CsCuO2 (Cmcm): theory against experiment

Volume. Calculations give 21.48 Å³/atom with PBEsol, 21.59 Å³/atom with TM, 21.35 Å³/atom with r2SCAN+rVV10, 21.33 Å³/atom with PET-OMAD-S (machine-learned potential), 22.92 Å³/atom with PBE, 20.09 Å³/atom with LDA, 22.13 Å³/atom with HSE06, 21.75 Å³/atom with PET-MAD-S 1.6 (machine-learned potential), 21.91 Å³/atom with r2SCAN+U, 20.54 Å³/atom with PBEsol+D3(BJ), 21.92 Å³/atom with r2SCAN and 22.86 Å³/atom with SevenNet-0 (machine-learned potential). Measurements give 21.59 Å³/atom (diffraction).